With r2SCAN meta-GGA, we obtain for BaCa2Ag [Cmcm] a g(E$_{F}$) of 0.90 per eV per atom.
Experiment gives CuP2 (P21/c) a band gap of 1.51 eV (optical absorption edge at room temperature). Calculations on CuP2 [C2/c] with r2SCAN meta-GGA yield a computed electronic band gap of 0.00 eV.
With r2SCAN meta-GGA, we obtain for TiTaV4 [F-43m] a volume-normalized absorption cross section of a small nanosphere in water (400–700 nm) of 10 μm²/μm³ and a volume-normalized absorption cross section of a small nanosphere in water (700–1350 nm) of 3.7 μm²/μm³.
Calculations on CaNiRhO$_{4}$ [C2/c, monoclinic] with r2SCAN+U yield a g(E$_{F}$) of 0.14 per eV per atom.
Calculations on Zr$_{4}$ZnAlN$_{2}$ [P$\bar{6}$m2, hexagonal] with r2SCAN meta-GGA yield a volume-normalized absorption cross section of a small nanosphere in water (400–700 nm) of 15 μm²/μm³ and a volume-normalized absorption cross section of a small nanosphere in water (700–1350 nm) of 5.1 μm²/μm³.
With r2SCAN meta-GGA, we obtain for Sc$_{2}$FePd [P4/mmm, tetragonal] a real part of the dielectric function at 633 nm of -5.0 and an imaginary permittivity ε″ at 633 nm of 13.
Calculations on SrGe$_{3}$Se$_{4}$ [Pm, monoclinic] with r2SCAN+rVV10 yield a Ge 4s electron count per atom (filled states) of 1.8, a barycentre of the filled part of the Ge 4s band referenced to the valence band edge E$_{v}$ of -7.15 eV, a Ge 4p electron count per atom (filled states) of 2.1, a Se 4p electron count per atom (filled states) of 4.6 and a barycentre of the filled part of the Se 4p band referenced to the valence band edge E$_{v}$ of -2.80 eV.
Calculations on Cs$_{8}$Ni$_{3}$O$_{8}$ [C2/m, monoclinic] with HSE06 hybrid DFT yield a computed minimum direct energy gap of 2.67 eV.
Calculations on SrLa2Zn [P4/mmm] with r2SCAN meta-GGA yield an abs(C$_{Q}$) for La of 50.1 MHz, a max. NQR freq. (La) of 10.7 MHz, a V$_{zz}$ at the Zn nucleus of 1.23 ×10²¹ V/m², a (V$_{xx}$ − V$_{yy}$)/V$_{zz}$ at the Zn site of 0.00, an abs(C$_{Q}$) for Zn of 3.61 MHz and a max. NQR freq. (Zn) of 1.08 MHz.
With r2SCAN+U, we obtain for FeInGaO$_{4}$ [Imma, orthorhombic] a Bader volume averaged over Fe sites of 9.2 Å3, a Bader volume averaged over In sites of 11.0 Å3, a Bader volume averaged over Ga sites of 9.2 Å3 and a Bader volume averaged over O sites of 12.9 Å3.
With r2SCAN meta-GGA, we obtain for Gd$_{5}$Si$_{4}$ [Pnma, orthorhombic] an interband ε$_{2}$ at 0.5 eV of 33, an interband ε$_{2}$ at 0.75 eV of 21, an interband ε$_{2}$ at 1 eV of 11, an interband ε$_{2}$ at 1.25 eV of 14, an interband ε$_{2}$ at 1.5 eV of 16 and an interband ε$_{2}$ at 2 eV of 16.
Calculations on LaCu$_{9}$Zn$_{3}$ [C2/m, monoclinic] with r2SCAN meta-GGA yield a volume-normalized absorption cross section of a small nanosphere in water (400–700 nm) of 20 μm²/μm³ and a volume-normalized absorption cross section of a small nanosphere in water (700–1350 nm) of 2.8 μm²/μm³.
With r2SCAN meta-GGA, we obtain for Ba$_{2}$Pt$_{4}$AgGe$_{3}$ [P$\bar{4}$m2, tetragonal] a volume-normalized absorption cross section of a small nanosphere in water (400–700 nm) of 23 μm²/μm³ and a volume-normalized absorption cross section of a small nanosphere in water (700–1350 nm) of 7.9 μm²/μm³.
Calculations on Ba$_{2}$Pd$_{4}$AgGa$_{3}$ [P$\bar{4}$m2, tetragonal] with r2SCAN meta-GGA yield an interband ε$_{2}$ at 3 eV of 8.2 and an interband ε$_{2}$ at 5 eV of 4.4.
With r2SCAN+U, we obtain for TlPuTeO$_{6}$ [Ima2, orthorhombic] a V$_{zz}$ at the Tl nucleus of 8.89 ×10²¹ V/m², a (V$_{xx}$ − V$_{yy}$)/V$_{zz}$ at the Tl site of 0.33, a V$_{zz}$ at the Te nucleus of 13.3 ×10²¹ V/m² and a (V$_{xx}$ − V$_{yy}$)/V$_{zz}$ at the Te site of 0.17.
With r2SCAN meta-GGA, we obtain for ZnGa$_{3}$As$_{4}$ [I$\bar{4}$2m, tetragonal] a wavelength of the reflectance dip of 710 nm and a reflectance at the dip of 13 %.
Calculations on LiBa$_{2}$OsN$_{4}$ [P2$_{1}$/m, monoclinic] with HSE06 hybrid DFT yield a computed minimum direct energy gap of 0.50 eV.
With r2SCAN+rVV10, we obtain for Cs$_{2}$RbNpCl$_{6}$ [P2$_{1}$/c, monoclinic] a magnetization of 0.13 T.
With r2SCAN meta-GGA, we obtain for LaMgAg2 [Amm2] a V$_{zz}$ at the Mg nucleus of 0.55 ×10²¹ V/m², a (V$_{xx}$ − V$_{yy}$)/V$_{zz}$ at the Mg site of 0.58, an abs(C$_{Q}$) for Mg of 2.65 MHz, a max. NQR freq. (Mg) of 0.752 MHz, a V$_{zz}$ at the La nucleus of -1.97 ×10²¹ V/m² and a (V$_{xx}$ − V$_{yy}$)/V$_{zz}$ at the La site of 0.51.
Calculations on indium selenide bromide [C2/m, monoclinic] with r2SCAN+rVV10 yield an electron effective mass of 0.23 m₀.
Calculations on LiTl$_{2}$V$_{3}$F$_{12}$ [R$\bar{3}$m, rhombohedral] with r2SCAN+U shifted to the HSE06 gap yield a zero-frequency electronic refractive index of 1.60, an optical dielectric constant of 2.55, a n at 589 nm of 1.62, a double refraction at long wavelengths of 0.046, a birefringence Δn at 589 nm of 0.047 and an Abbe number of 41.
Calculations on aragonite calcium carbonate with r2SCAN meta-GGA yield a mean Bader charge on calcium atoms of 1.67 e, a mean Bader charge on carbon atoms of 2.34 e and a mean Bader charge on oxygen atoms of -1.34 e.
Calculations on La2Rh3ZnSn4 [P-4m2] with r2SCAN meta-GGA yield a wavelength of the reflectance dip of 410 nm and a reflectance at the dip of 36 %.
With r2SCAN+U, we obtain for ZnFe$_{2}$(AsO$_{4}$)$_{2}$(OH)$_{2}$ [P2$_{1}$/c, monoclinic] a mean Fe spin moment together with the spin it induces in its surroundings of 5 μ_B.